Computed values

Task: estimate the HSE06 result for Cd₃Mn₃S₂Se₄ (P3̄m1) (remark: not the ground state).
Answer: volume 21 Å³ per atom

Measurements on unstrained SiC (51-layer polytype, R3m) find a volume of 10.34 Å³/atom (diffraction).
Task: estimate the r2SCAN result for silicon carbide (SiC) (Imm2) (+0.8% (100) biaxial strain).
Answer: volume 11 Å³ per atom